Simulation summary

Fe7 Rh1 Si4 V4 [P-43m, cubic] | PBEsol | formation energy from the elements: -0.55 eV/atom
Cl1 F1 H8 N2 [F-43m, cubic] | r²SCAN+D3(BJ) | calculated band gap Eg: 5.94 eV
Ge4 S3 Sn2 Te3 [P3m1, trigonal] | B1WC | calculated smallest direct gap: 0.986 eV
Al4 C1 Cl6 O1 [R3m, rhombohedral], at 1 GPa | DD-r²SCANH | calculated band gap Eg: 4.49 eV
beta-aluminum titanate, +2% uniaxial strain along [001] | r2SCAN | a-axis lattice constant: 3.566 Å | length of lattice vector b: 9.336 Å | c: 9.858 Å | D_calc: 3.680 g/cm3 | ⟨dNN⟩: 1.847 Å | min. O–1NN distance: 1.827 Å; vs lab value: Al2TiO5 (pseudobrookite, Cmcm): a = 3.6 Å (Cmcm setting, single-crystal X-ray diffraction, on the paper's own axes); unstrained Al2TiO5 (Cmcm): density 3.77 g/cm³ (theoretical density)
Mo2 Ta3 W3 [Cmm2, orthorhombic] | HSEsol | calculated band gap Eg: 0.00 eV
C6H6F8O6 [C2/c, monoclinic], at 3 GPa | rVV10 | V/N: 9.0 Å3/atom; vs lab value: C6H6F8O6 (C2/c) at ambient pressure: volume 11.06 Å³/atom (293 K, diffraction)
ordered Hf0.25Zr0.75O2 [P1, triclinic], +0.75% biaxial strain in the (001) plane | r2SCAN | calculated smallest direct gap: 4.566 eV
CO2 (carbon dioxide) [P4_2/mnm, tetragonal] | SCAN+rVV10 (remark: doubtful) | mh* (harmonic average over directions): 2.793 m₀
ordered SiS0.5Se1.5 [C2/m, monoclinic], C2/m order with 0% unlike pairs | HSEsol | calculated band gap Eg: 3.06 eV
Ca1 Ge1 O4 Sr1 [Cmcm, orthorhombic] | mBJ | electron effective mass m*: 0.49 m₀
C1 Hf6 [P-31m, trigonal] | r2SCAN | formation energy from the elements: -0.30 eV/atom
ordered Si0.5Ge0.5 [P-3m1, trigonal] | AM05 | lowest q = 0 optical phonon frequency ν_opt (minus sign if imaginary): 61.64 1/cm
NbAu4 [I4/m] | PET-OMat-S (machine-learned potential) | lowest q = 0 optical phonon frequency ν_opt (minus sign if imaginary): 69.23 1/cm
Cd1 Hg1 Mg1 S3 [C222, orthorhombic] | PET-OMat-S (machine-learned potential) | formation energy from the elements: -0.73 eV/atom
Ca2TiS2Se2 [I4/mmm] | PET-OMat-S (machine-learned potential) | formation energy from the elements: -1.54 eV/atom
Si5 Sn1 [P2/c, monoclinic] | PET-OMat-S (machine-learned potential) | formation energy from the elements: 0.08 eV/atom
C2H2N2O [Pnma, orthorhombic] | r²SCAN+rVV10 | calculated band gap Eg: 4.22 eV
ordered Hg0.4Zn0.6Te [I-4m2, tetragonal], +3% biaxial strain in the (001) plane | SevenNet-l3i5 (machine-learned potential) | V/N: 32.9 Å3/atom
LuCu6N8 [Fm-3m] | SevenNet-l3i5 (machine-learned potential) | polycrystalline shear modulus in the Voigt-Reuss-Hill approximation: 16.73 GPa | VRH Young's modulus: 48.25 GPa | C11: 150.1 GPa | C12: 133.2 GPa | C44: 26.33 GPa | ν (Hill average): 0.442
Ba3Sr2CaPd3Ag3 [C2], +1% biaxial strain in the (100) plane | r²SCAN+rVV10 | average DOS within approximately ±0.4 eV of the Fermi level: 0.482 states/eV per atom | E_strained − E_unstrained: 1.228 meV atom⁻¹ | ⟨σ∥⟩ (tension positive): 0.640 GPa
SiTe2 [Pa-3] | HSE06 | calculated band gap Eg: 0.00 eV
Ni4 Rh3 [C2/m, monoclinic] | r2SCAN | average DOS within approximately ±0.2 eV of the Fermi level: 1.698 states/eV per atom
Mn3Si (trimanganese silicide) [Pm-3n, cubic], at 6 GPa | OFR2 | average DOS within approximately ±0.2 eV of the Fermi level: 1.247 states/eV per atom | electron spin polarization in an energy window around EF: 43.39 % | maximum local spin moment: 0.716 μ_B; vs lab value: Mn3Si (DO3, Fm-3m) at ambient pressure: ordered moment 1.7 μB (for Mn, B site, neutron diffraction)